(1 0 0) monoclinic YSc4AlN6 surface (C2/m), film thickness 14.2 Å / HISS (remark: doubtful: the cell's symmetry or starting geometry may have kept it from a lower structure) / theoretical smallest direct gap: 1.596 eV
(0 0 1) β-RbSiH3 surface, film thickness 13.2 Å / PBEsol / theoretical smallest direct gap: 2.068 eV
rhombohedral PbZnTe2 (R3m), two-dimensional (2D) nanosheet, 3-layer stack / N12 / theoretical smallest direct gap: 1.002 eV
orthorhombic YCoSn (Pnma) / HSE06 (remark: doubtful) / theoretical smallest direct gap: 0.586 eV
monoclinic ordered Ga0.5Al0.5BP2 (Cm) / r2SCAN / theoretical smallest direct gap: 1.202 eV
Pb2Sn2SSe3 (P4mm), (110) surface, 9.0 Å film / sX-LDA / theoretical smallest direct gap: 0.694 eV
(10-10) trigonal Cs3ClBr2 surface (P-3m1), film thickness 4.3 Å / HSE06 / theoretical smallest direct gap: 4.354 eV
(11-20) trigonal Cd2HgS3 surface (P3m1), film thickness 4.1 Å / PBE0@PBE / theoretical smallest direct gap: 3.362 eV
(1 0 0) tetragonal FrLiZnPo2 surface (I-4m2), film thickness 4.6 Å / PBEsol / theoretical smallest direct gap: 1.225 eV
(1 0 0) orthorhombic YMoN3 surface (Ama2), film thickness 5.6 Å / HSE06 / theoretical smallest direct gap: 2.372 eV
orthorhombic K3NbO2S2 (Fmm2) / PBEsol / theoretical smallest direct gap: 3.447 eV
(0 0 1) tetragonal Rh2WO6 surface (P42/mnm), film thickness 4.5 Å / HSE06 / theoretical smallest direct gap: 1.512 eV
(0 1 0) monoclinic ordered Mg0.5Cd0.5S0.25Te0.75 surface (Cm), film thickness 11.1 Å / HSE06 / theoretical smallest direct gap: 2.655 eV
monoclinic ordered In0.25Ga0.75Se0.875S0.125 (Cm), two-dimensional (2D) nanosheet, 1L nanosheet / HISS / theoretical smallest direct gap: 3.085 eV
(11-20) rhombohedral KTlCl2 surface (R3m), film thickness 4.3 Å / HSE06 / theoretical smallest direct gap: 4.735 eV
Y2Ge3N4O3 (P-421m), (100) surface, 7.8 Å film / HSEsol / theoretical smallest direct gap: 2.022 eV
(11-20) hexagonal LuTeH surface (P-6m2), film thickness 9.6 Å / HISS / theoretical smallest direct gap: 2.386 eV
CaYIr, (110)-oriented slab, around 7 Å in thickness / N12-SX (remark: doubtful: the gap is so narrow that the bands may be crossed or inverted) / theoretical smallest direct gap: 0.106 eV
(0 1 0) orthorhombic ordered Mg0.4Cd0.6Se0.4Te0.6 surface (Imm2), film thickness 6.7 Å / HSE06 / theoretical smallest direct gap: 2.299 eV
trigonal SrZnO2 (P3121) / HISS / theoretical smallest direct gap: 4.676 eV / hole mass (harmonic mean over directions): 2.390 m_e; vs experiment: SrZnO2 (Pnma): band gap = 3.95 eV (nanostructure, optical absorption edge)
rhombohedral ThOI2 (R3m), two-dimensional (2D) nanosheet, 4-layer stack / HSE06+D3(BJ) / theoretical smallest direct gap: 2.428 eV
trigonal Sn2PtSe6 (P-31m), two-dimensional (2D) nanosheet, 1L nanosheet / rVV10 / theoretical smallest direct gap: 1.347 eV
(10-10) rhombohedral RbAgF2 surface (R-3m), film thickness 7.1 Å / HSE06 / theoretical smallest direct gap: 3.579 eV
(11-20) trigonal BaGeOsO6 surface (P312), film thickness 5.2 Å / HSE06 / theoretical smallest direct gap: 3.493 eV